Calculated properties

Sc<sub>3</sub>CuS<sub>3</sub>Te<sub>2</sub> (P-62m)
functional: DFT (LDA)
remark: doubtful: it includes the strain energy of another functional's geometry
E<sub>form</sub>: -0.99 eV atom⁻¹

CaBi<sub>2</sub> (Cmcm)
functional: PET-MAD-S 1.6 (machine-learned potential)
E<sub>form</sub>: -0.63 eV atom⁻¹

MgCoO<sub>2</sub> (Pmn2<sub>1</sub>)
functional: DFT (r2SCAN)
remark: not the ground state; doubtful: it includes the strain energy of another functional's geometry
E<sub>form</sub>: -1.96 eV atom⁻¹

tetra-auricupride (AuCu)
functional: DFT (LDA)
remark: doubtful: it includes the strain energy of another functional's geometry
E<sub>form</sub>: -0.01 eV atom⁻¹
expt.: formation enthalpy = -18 kJ/mol (at 320 K, by liquid tin solution calorimetry)

ordered Sn<sub>0.5</sub>Ge<sub>0.5</sub>Bi<sub>2</sub>Se<sub>4</sub> (Cm), two-dimensional structure, 1 layer
functional: r2SCAN+D3(BJ)
E<sub>form</sub>: -0.34 eV atom⁻¹

ordered Zn<sub>0.5</sub>Cd<sub>0.5</sub>Ge<sub>0.5</sub>Si<sub>0.5</sub>O<sub>3</sub> (R3)
functional: PBE+D3(BJ)
remark: doubtful: it includes the strain energy of another functional's geometry
E<sub>form</sub>: -1.83 eV atom⁻¹

TiGeSi (C2/c)
functional: PET-OMAD-S (machine-learned potential)
E<sub>form</sub>: -0.58 eV atom⁻¹

Ge5Si3C2 (Cm)
functional: DFT (PBEsol)
remark: doubtful: it includes the strain energy of another functional's geometry
E<sub>form</sub>: 0.33 eV atom⁻¹

ordered CdI<sub>1.5</sub>Cl<sub>0.5</sub> (R-3m), two-dimensional structure, 1 layer
functional: MS2
remark: doubtful: it includes the strain energy of another functional's geometry
E<sub>form</sub>: -0.78 eV atom⁻¹

Pb<sub>6</sub>S<sub>5</sub>Se (P2/m)
functional: DFT (PBEsol)
remark: doubtful: it includes the strain energy of another functional's geometry
E<sub>form</sub>: -0.55 eV atom⁻¹

GaAl3N4 (Pm)
functional: PET-OMAD-S (machine-learned potential)
E<sub>form</sub>: -1.27 eV atom⁻¹

In2Te3 (R-3m)
functional: PBE+D3(BJ)
E<sub>form</sub>: -0.25 eV atom⁻¹
expt.: In2Te3 (F-43m): formation enthalpy = -191.7 kJ/mol

SnSSe (C2/m)
functional: PBE+D3(BJ)
E<sub>form</sub>: -0.44 eV atom⁻¹

alpha-Si<sub>3</sub>N<sub>4</sub> (P31c)
functional: WC
remark: doubtful: it includes the strain energy of another functional's geometry
E<sub>form</sub>: -1.37 eV atom⁻¹
expt.: formation enthalpy = -828.7 kJ/mol (powder, 298.15 K, fluorine combustion calorimetry)

NbSiAs (P4/nmm)
functional: DFT (r2SCAN)
remark: doubtful: it includes the strain energy of another functional's geometry
E<sub>form</sub>: -0.65 eV atom⁻¹

Ti<sub>7</sub>CN<sub>6</sub> (R-3m)
functional: DFT (PBE)
remark: doubtful: it includes the strain energy of another functional's geometry
E<sub>form</sub>: -1.61 eV atom⁻¹

Mn<sub>3</sub>Cu<sub>2</sub>AuSn<sub>2</sub> (Pm)
functional: AM05
remark: doubtful: it includes the strain energy of another functional's geometry
E<sub>form</sub>: 0.13 eV atom⁻¹

Mo<sub>3</sub>NiB<sub>3</sub> (Cmcm)
functional: AM05
remark: doubtful: it includes the strain energy of another functional's geometry
E<sub>form</sub>: -0.58 eV atom⁻¹

ScBiAl<sub>2</sub>O<sub>6</sub> (R3)
functional: WC
E<sub>form</sub>: -2.75 eV atom⁻¹

δ-TiH<sub>2</sub> (Fm-3m)
functional: DFT (PBE)
E<sub>form</sub>: -0.49 eV atom⁻¹
expt.: formation enthalpy = -140 kJ/mol

ordered Sn<sub>0.375</sub>Si<sub>0.375</sub>Ge<sub>0.25</sub> (P1)
functional: DFT (LDA)
remark: doubtful: it includes the strain energy of another functional's geometry
E<sub>form</sub>: 0.22 eV atom⁻¹

demicheleite-(Br) (BiSBr) (Pnma)
functional: r2SCAN+D3(BJ)
remark: doubtful: it includes the strain energy of another functional's geometry
E<sub>form</sub>: -0.78 eV atom⁻¹
expt.: formation enthalpy = -168.2 kJ/mol (powder, 298 K, decomposition pressure measurements)

Hf2ZrSTeSe4 (Cm)
functional: r2SCAN+D3(BJ)
E<sub>form</sub>: -1.52 eV atom⁻¹

Bi<sub>2</sub>SO<sub>5</sub> (Aem2)
functional: MACE-MPA-0+D3(BJ) (machine-learned potential)
E<sub>form</sub>: -1.53 eV atom⁻¹

TiVSi<sub>4</sub> (P2/c)
functional: DFT (PBE)
remark: doubtful: it includes the strain energy of another functional's geometry
E<sub>form</sub>: -0.49 eV atom⁻¹

ordered In<sub>0.75</sub>Al<sub>0.125</sub>Ga<sub>0.125</sub>Te<sub>0.875</sub>S<sub>0.125</sub> (Cm)
functional: rVV10
remark: doubtful: it includes the strain energy of another functional's geometry
E<sub>form</sub>: -0.33 eV atom⁻¹

Ti2GaAl (Pmmm)
functional: PET-OMat-S (machine-learned potential)
E<sub>form</sub>: -0.44 eV atom⁻¹

ordered In<sub>0.5</sub>Ga<sub>0.5</sub>As (P3m1)
functional: DFT (PBEsol)
E<sub>form</sub>: -0.22 eV atom⁻¹

monoclinic AlCl3 (aluminum trichloride) (No. 12)
functional: r2SCAN+rVV10
remark: doubtful: it includes the strain energy of another functional's geometry
E<sub>form</sub>: -1.84 eV atom⁻¹
expt.: formation enthalpy = -704.3 kJ/mol (298.15 K, evaluated thermochemical table)

orthorhombic MoTi3CN (Imm2, no. 44)
functional: PET-OMat-S (machine-learned potential)
E<sub>form</sub>: -0.83 eV atom⁻¹

AgCu<sub>2</sub>Sn (P2<sub>1</sub>/m)
functional: SevenNet-0 (machine-learned potential)
E<sub>form</sub>: 0.02 eV atom⁻¹

Ge4S2SeTe (Cm)
functional: DFT (PBEsol)
E<sub>form</sub>: -0.21 eV atom⁻¹